{"compound": "cubic Sc2O3", "method": "DFT-HSE06", "volume per atom [Å^3/atom]": 11.9, "experimental value": "volume 11.96 Å³/atom (diffraction)"}
{"compound": "BaHfB2O6", "space_group": "R-3, No. 148", "method": "DFT-r2SCAN", "volume per atom [Å^3/atom]": 13.0, "experimental value": "BaHfB2O6 (R3c): volume 13.00 Å³/atom (295 K, diffraction)"}
{"compound": "ordered Sn0.25Si0.75O2", "space_group": "P3221, No. 154", "method": "DFT-r2SCAN", "volume per atom [Å^3/atom]": 13.8}
{"compound": "SiS2", "space_group": "P21/c, No. 14", "method": "vdW-DF-cx", "volume per atom [Å^3/atom]": 22.6, "experimental value": "SiS2 (I-42d): volume 21.34 Å³/atom (diffraction)"}
{"compound": "PtSr4O6", "space_group": "R-3c, No. 167", "method": "r2SCAN+rVV10", "volume per atom [Å^3/atom]": 14.7, "experimental value": "volume 14.81 Å³/atom (diffraction)"}
{"compound": "Ni12Mn3Ta", "space_group": "P4/mmm, No. 123", "method": "DFT-r2SCAN", "volume per atom [Å^3/atom]": 11.4}
{"compound": "IrFeO4", "space_group": "I41md, No. 109", "method": "r2SCAN+U", "volume per atom [Å^3/atom]": 10.6}
{"compound": "Sc4NS3", "space_group": "Cmmm, No. 65", "method": "DFT-r2SCAN", "volume per atom [Å^3/atom]": 16.1}
{"compound": "ZnC2O4N4H6", "space_group": "Pc, No. 7", "method": "r2SCAN+rVV10", "volume per atom [Å^3/atom]": 8.2, "experimental value": "volume 8.71 Å³/atom (diffraction)"}
{"compound": "Nb5SrSe8", "space_group": "C2/m, No. 12", "method": "DFT-r2SCAN", "volume per atom [Å^3/atom]": 21.0}
{"compound": "Ni2CaLiP2", "space_group": "P-3m1, No. 164", "method": "r2SCAN+rVV10", "volume per atom [Å^3/atom]": 14.1}
{"compound": "Sn2Zr", "space_group": "Fddd, No. 70", "method": "vdW-DF-cx", "volume per atom [Å^3/atom]": 22.3}
{"compound": "KSi2N3", "space_group": "Cmc21, No. 36", "method": "DFT-r2SCAN", "volume per atom [Å^3/atom]": 11.2}
{"compound": "MgOHCl", "space_group": "P63mc, No. 186", "method": "HSE06+D3", "volume per atom [Å^3/atom]": 12.3}
{"compound": "MnAc2O5", "space_group": "Pnma, No. 62", "method": "DFT-r2SCAN", "volume per atom [Å^3/atom]": 13.5}
{"compound": "WBa3N4", "space_group": "Pbca, No. 61", "method": "DFT-r2SCAN", "volume per atom [Å^3/atom]": 21.7}
{"compound": "NbMo7", "space_group": "P4/mmm", "method": "DFT-r2SCAN", "volume per atom [Å^3/atom]": 15.9}
{"compound": "CaGe4O9", "space_group": "P321", "method": "DFT-r2SCAN", "volume per atom [Å^3/atom]": 12.2}
{"compound": "V3CaO6", "space_group": "P21/c, No. 14", "method": "r2SCAN+U", "volume per atom [Å^3/atom]": 10.8}
{"compound": "ZnErAsO", "space_group": "P4/nmm, No. 129", "method": "DFT-r2SCAN", "volume per atom [Å^3/atom]": 16.8}
{"compound": "ordered Rb0.5Na0.5TaO3", "space_group": "Fm-3m, No. 225", "method": "r2SCAN+rVV10", "volume per atom [Å^3/atom]": 12.6}
{"compound": "Pb7Bi4Se13", "space_group": "C2/m", "method": "r2SCAN+rVV10", "volume per atom [Å^3/atom]": 29.1, "experimental value": "volume 28.43 Å³/atom (100 K, diffraction)"}
{"compound": "Ga3CoZr4", "space_group": "Pmm2, No. 25", "method": "DFT-r2SCAN", "volume per atom [Å^3/atom]": 18.7}
{"compound": "SrRhGe2", "space_group": "Cmcm", "method": "DFT-r2SCAN", "volume per atom [Å^3/atom]": 21.1}